First-principles data

* orthorhombic NiMgSc [#63]: DFT-r2SCAN volume 18.6 Å³ per atom
* monoclinic BiZr₃Te [#11]: r2SCAN+rVV10 volume 24.6 Å³ per atom
* orthorhombic TaZrSi [#62]: DFT-PBEsol volume 17.5 Å³ per atom
* monoclinic MoTlF₄ [#15]: r2SCAN+U volume 16.5 Å³ per atom
* orthorhombic Ta₃AgO₈ [#72]: DFT-HSE06 volume 11.1 Å³ per atom
* monoclinic ZrIn₇Ag₈Te₈Se₈ [#5]: r2SCAN+rVV10 volume 30.5 Å³ per atom
* monoclinic HgAg₄Ge₂S₇ [#9]: DFT-HSE06 volume 23.1 Å³ per atom; vs experiment: volume 22.32 Å³/atom (diffraction)
* LaFeTeO6 [P-31c]: DFT-HSE06 volume 13.5 Å³ per atom
* cubic PtSbS [#198]: r2SCAN+rVV10 volume 20.0 Å³ per atom
* orthoenstatite MgSiO₃: DFT-r2SCAN volume 10.4 Å³ per atom; vs experiment: volume 10.42 Å³/atom (diffraction)
* trigonal Ag₂NaSbS₄ [#154]: r2SCAN+rVV10 volume 24.6 Å³ per atom
* monoclinic Nb₂TiZnO₈ [#15]: DFT-r2SCAN volume 11.1 Å³ per atom
* V2FeGe [Ama2]: DFT-r2SCAN volume 12.7 Å³ per atom
* rhombohedral Nb₂PbO₆ [#160]: DFT-r2SCAN volume 13.8 Å³ per atom; vs experiment: volume 13.62 Å³/atom (diffraction)
* Th3ScN [Pm-3m]: DFT-r2SCAN volume 25.6 Å³ per atom
* tetragonal Pt₃Sc₄Li [#139]: DFT-r2SCAN volume 17.8 Å³ per atom
* orthorhombic Au₂Ca [#74]: DFT-r2SCAN volume 22.4 Å³ per atom; vs experiment: volume 21.88 Å³/atom (diffraction)
* orthorhombic AlReSc [#74]: DFT-r2SCAN volume 17.1 Å³ per atom
* KGeIO6 [P312]: DFT-r2SCAN volume 14.7 Å³ per atom
* orthorhombic Zr₃CSb [#63]: DFT-r2SCAN volume 18.8 Å³ per atom
* tetragonal AcNaS₂ [#141]: DFT-r2SCAN volume 27.8 Å³ per atom
* tetragonal InRuSc [#107]: DFT-r2SCAN volume 18.1 Å³ per atom
* orthorhombic BiSn₃Pr₂ [#38]: DFT-r2SCAN volume 29.3 Å³ per atom
* monoclinic GaNi₄Ge₃ [#8]: DFT-r2SCAN volume 13.2 Å³ per atom
* tetragonal ZnGeTeO₆ [#102]: DFT-r2SCAN volume 10.4 Å³ per atom
* orthorhombic TcGa₂₀Sc₁₁O₄₈ [#22]: r2SCAN0 volume 10.5 Å³ per atom
* Sn2Sb2Te4S [P-3m1]: r2SCAN+rVV10 volume 30.6 Å³ per atom
* orthorhombic Ni₅HfO₁₀B₂ [#55]: r2SCAN+U volume 9.9 Å³ per atom; vs experiment: Ni5HfO10B2 (Pnma): volume 9.78 Å³/atom (diffraction)
* orthorhombic InScS₃ [#36]: r2SCAN+rVV10 volume 23.3 Å³ per atom
* Ti2WHg [P4/mmm]: DFT-r2SCAN volume 17.1 Å³ per atom
* Sr2Ga2GeO7 [P-421m]: r2SCAN+rVV10 volume 14.3 Å³ per atom
* tetragonal CuNiTi [#107]: DFT-r2SCAN volume 12.6 Å³ per atom